Calculated properties

Compound; Symmetry; Case; measured; Functional; Remark; Result
MgIn2S2Se2; C2, No. 5; -; -; DFT (PBEsol); -; electron band mass 0.18 m_0
WS3; P4/ncc, No. 130; -; -; DFT (PBEsol); -; V/N 24.0 Å³ per atom
Ti3VO6; R3, No. 146; +2.25% uniaxial deformation along [11-20]; -; DFT (PBEsol); -; "unit-cell parameter a 4.998 Å; lattice parameter c 13.86 Å; mass per unit volume 4.757 g cm⁻³; mean distance to the closest neighbouring atom 1.979 Å; shortest bond length from V to its first coordination sphere 2.020 Å; largest V–ligand distance in the first coordination shell 2.044 Å"
Co4InBi; P-6m2, No. 187; -; -; DFT (PBEsol); -; magnetic moment 0.61 μB/atom
HfSnO4; R-3m, No. 166; -; -; DFT (PBEsol); -; V/N 10.8 Å³ per atom
ordered Ge0.5Si0.5O2; P-42_1m, No. 113; -; -; MACE-MPA-0 (machine-learned potential); -; V/N 8.9 Å³ per atom
In4Ga2P5As; Pm, No. 6; (100) biaxial strain, ε = -2%; -; HSE06@PBE; -; theoretical min. direct gap 1.043 eV
W2MoGeSi5; Fmm2, No. 42; ε_biax = +2.4% in the (001) plane, all other strains zero; -; DFT-LDA; -; "mean distance to the closest neighbouring atom 2.586 Å; shortest bond length from Ge to its first coordination sphere 2.589 Å; largest Ge–ligand distance in the first coordination shell 2.699 Å"
ScHO2; Cmc2_1, No. 36; -; -; DFT-LDA; -; theoretical min. direct gap 4.422 eV
SnPtS4; C2/m; on the lattice of SnPtSe4; -; HSEsol; -; theoretical energy band gap 1.22 eV
SnWS4; Imma, No. 74; (001) biaxial strain, ε = +0.5%; -; DFT (PBE); -; "largest S–ligand distance in the first coordination shell 2.690 Å; out-of-plane strain ε⊥ for the (001) orientation -0.321 %"
NbAs; I4_1md, No. 109; (100) biaxial strain, ε = -1.5%; -; PET-OMat-S (machine-learned potential); -; "elastic strain energy 5.729 meV atom⁻¹; average in-plane stress (σxx + σyy)/2 (tensile > 0) -3.466 GPa"
KCaZrTaO6; F-43m, No. 216; P = 8 GPa; -; HSE06@PBE; -; theoretical energy band gap 4.69 eV
PbZnSe2; P-6m2, No. 187; P = 1 GPa; -; rev-vdW-DF2; -; change in cell volume -4.305 %
BaTi2HfO6; R3; -; -; DFT (PBE); doubtful; E_form -2.97 eV/atom
Na2SiO3; Cmc2_1, No. 36; ε_biax = +2.4% in the (010) plane, all other strains zero; -; GLLB-SC; doubtful; mh* (harmonic average over directions) 4.230 m_0
CuI; P3m1, No. 156; (0001) biaxial strain, ε = +1%; unstrained CuI (F-43m): density = 5.62 g/cm³ (288 to 298 K); r²SCAN+D3(BJ); -; "unit-cell parameter a 4.138 Å; lattice parameter c 21.41 Å; mass per unit volume 5.978 g cm⁻³; mean distance to the closest neighbouring atom 2.579 Å; shortest bond length from I to its first coordination sphere 2.575 Å; largest I–ligand distance in the first coordination shell 2.674 Å"
ordered In0.5Al0.5P; P-4m2, No. 115; -1% uniaxial deformation along [001]; In0.5Al0.5P (alloy, F-43m): smallest direct gap = 2.69 eV (film, 5 K); WC; -; theoretical energy band gap 1.53 eV
ordered Hf0.5Ti0.5S2; Pc, No. 7; -; -; DFT (PBE); -; "unit-cell parameter a 6.033 Å; lattice parameter b 6.188 Å; lattice parameter c 6.290 Å; mass per unit volume 5.087 g cm⁻³; mean distance to the closest neighbouring atom 2.457 Å; interaxial angle β in the conventional cell 99.68 °"
WMoO6; Pmm2; -; -; DFT (PBEsol); -; E_form -2.10 eV/atom
CaCdZn10; P6/mmm; +3.6% uniaxial strain along [11-20]; -; DFT (r2SCAN); -; "lattice parameter c 8.405 Å; mass per unit volume 6.627 g cm⁻³; mean distance to the closest neighbouring atom 2.639 Å; shortest bond length from Ca to its first coordination sphere 3.008 Å; largest Ca–ligand distance in the first coordination shell 3.467 Å; average strain perpendicular to the loading direction -1.528 %"
TaSiC2; P6_3mc, No. 186; ε = +4.5% along [1-100], all other strain components zero; -; TPSS; -; density of states N(E) averaged over approximately EF ± 0.2 eV 0.353 states/eV per atom
Ca3Zn2CdS3Se3; P31m, No. 157; -; -; PET-OMAD-S (machine-learned potential); -; lowest ω_opt(Γ) (< 0 if imaginary) 43.28 cm⁻¹
Ba3ZrSn2O9; Cmmm, No. 65; -; -; MACE-MPA-0 (machine-learned potential); -; V/N 14.9 Å³ per atom
Hf2SiN4; Imma; -; -; MACE-MPA-0 (machine-learned potential); -; V/N 11.6 Å³ per atom
TaW2; Fmmm, No. 69; (001) biaxial strain, ε = +2.4%; -; DFT (PBE); -; "unit-cell parameter a 3.293 Å; lattice parameter b 4.683 Å; lattice parameter c 13.32 Å; mass per unit volume 17.74 g cm⁻³; mean distance to the closest neighbouring atom 2.737 Å; shortest bond length from W to its first coordination sphere 2.709 Å"
1T-HfSe2; -; -; band gap = 1.1 eV; rev-vdW-DF2; -; theoretical energy band gap 0.50 eV
In6Se5S; -; 2D form, -1% uniaxial strain along the shortest lattice vector; -; PBE+D3(BJ); doubtful; mh* (harmonic average over directions) 3.973 m_0
MnFeCo3Pd3; Pmmm, No. 47; -; -; DFT (PBE); doubtful; E_form 0.01 eV/atom
ordered W0.6Mo0.4; Fmmm, No. 69; (001) biaxial strain, ε = -3%; -; EAM (force field); -; V/N 15.2 Å³ per atom
ZrVTi2Si4; Cmmm, No. 65; -; -; optB88-vdW; -; V/N 15.5 Å³ per atom
ZrTiSi2; Pmn21; -; -; PET-OMAD-S (machine-learned potential); without LO-TO splitting; highest phonon wavenumber at q = 0 (without LO–TO splitting) 427 cm⁻¹